Computed values

## NaBaP3O6N3H3 (space group C2/m)
HSE results
theoretical least direct gap: 6.94 eV
theoretical band gap with spin-orbit coupling: 6.59 eV

## K2Cu2GeS4 (space group P2/c)
HSE results
theoretical least direct gap: 2.67 eV
theoretical band gap with spin-orbit coupling: 2.60 eV
experiment: K2Cu2GeS4 (monoclinic): band gap = 2.3 eV (single crystal)

## Na3SrNp2S6 (space group C2/m)
HSE results
theoretical least direct gap: 0.12 eV

## La3FeSiS7 (space group P63)
HSE results
theoretical least direct gap: 0.97 eV

## NaHF2 (space group Pnnm)
r²SCAN results
theoretical least direct gap: 8.15 eV

## MnS2 (space group P21/m)
HSE results
theoretical least direct gap: 1.13 eV

## Rb4K5As3 (space group C2/m)
HSE results
theoretical least direct gap: 0.15 eV
theoretical band gap with spin-orbit coupling: 0.10 eV
theoretical least direct gap with spin-orbit coupling: 0.10 eV

## Ga3PTe3 (space group Cm)
HSE results
theoretical least direct gap: 0.44 eV
theoretical band gap with spin-orbit coupling: 0.35 eV
theoretical least direct gap with spin-orbit coupling: 0.35 eV

## anhydrite II (CaSO4)
HSE results
theoretical least direct gap: 8.60 eV
theoretical band gap with spin-orbit coupling: 8.09 eV

## C14H19ClO (space group P21/m)
HSE results
theoretical least direct gap: 4.15 eV
theoretical band gap with spin-orbit coupling: 4.15 eV

## MgBeSi2P4 (space group I-4)
GW (G₀W₀@r²SCAN) results
theoretical least direct gap: 2.23 eV
quasiparticle weight at valence top: 0.77
quasiparticle weight at conduction bottom: 0.80

## C15H18N2O4 (space group P-1)
r²SCAN+rVV10 results
theoretical least direct gap: 2.01 eV

## NaLaCd2O4 (space group I4/mmm)
r²SCAN results
theoretical least direct gap: 1.00 eV

## Tl2CdGeSe4 (space group I-42m)
HSE results
theoretical least direct gap: 1.12 eV
theoretical band gap with spin-orbit coupling: 0.90 eV
theoretical least direct gap with spin-orbit coupling: 0.90 eV
experiment: band gap = 1.71 eV (tetragonal), band gap = 1.52 eV (polycrystal, 300 K, optical absorption)

## CsAlThTe4 (space group P21/m)
r²SCAN+rVV10 results
theoretical least direct gap: 1.62 eV
theoretical band gap with spin-orbit coupling: 1.24 eV

## NaLiNiH4 (space group I4mm)
HSE results
theoretical least direct gap: 1.85 eV

## B-type Lu2Si2O7
r²SCAN results
theoretical least direct gap: 5.35 eV
experiment: Lu2Si2O7 (C2/m): optical gap = 7.15 eV (10 K, exciton peak in synchrotron VUV luminescence excitation)

## RaTiTeO6 (space group P-31c)
r²SCAN results
theoretical least direct gap: 2.87 eV
theoretical band gap with spin-orbit coupling: 2.82 eV

## Pb2MgTeO6 (space group R-3)
HSE results
theoretical least direct gap: 4.35 eV
theoretical band gap with spin-orbit coupling: 3.96 eV
theoretical least direct gap with spin-orbit coupling: 3.96 eV

## MoNCl3 (space group P-1)
HSE results
theoretical least direct gap: 2.71 eV
theoretical band gap with spin-orbit coupling: 2.69 eV

## Li3NdHo2Se6 (space group C2/m)
HSE results
remark: 4f levels left out
theoretical least direct gap: 2.86 eV

## Cs4Pa3Ge4O17 (space group C2/m)
HSE results
theoretical least direct gap: 0.18 eV

## RbTl2PaSe4 (space group P2/m)
HSE results
theoretical least direct gap: 1.71 eV
theoretical band gap with spin-orbit coupling: 0.99 eV
theoretical least direct gap with spin-orbit coupling: 1.38 eV

## RbBe2AlF8 (space group R-3m)
r²SCAN results
theoretical least direct gap: 7.80 eV

## CuMgGe2O6 (space group C2/c)
HSE results
theoretical least direct gap: 3.58 eV

## ErHBr2 (space group R3m)
HSE results
remark: 4f levels left out
theoretical least direct gap: 4.70 eV

## K3BiTa2O9 (space group P-3m1)
r²SCAN results
theoretical least direct gap: 2.25 eV
theoretical band gap with spin-orbit coupling: 1.97 eV

## olivine Yb2ZnS4
HSE results
theoretical least direct gap: 1.83 eV
experiment: band gap = 2.5 eV (olivine type)

## Ba2PN3 (space group Cmce)
HSE results
theoretical least direct gap: 2.49 eV
theoretical band gap with spin-orbit coupling: 2.49 eV

## K3Pr2AcS6 (space group C2/m)
HSE results
remark: 4f levels left out
theoretical least direct gap: 3.55 eV
theoretical band gap with spin-orbit coupling: 3.28 eV
theoretical least direct gap with spin-orbit coupling: 3.51 eV

## C3H8Cl5N2NaO2Os (space group P-1)
r²SCAN+rVV10 results
theoretical least direct gap: 0.63 eV
theoretical band gap with spin-orbit coupling: 0.58 eV

## CsTl2AsCl6 (space group R-3)
HSE results
theoretical least direct gap: 4.41 eV
theoretical band gap with spin-orbit coupling: 4.06 eV
theoretical least direct gap with spin-orbit coupling: 4.25 eV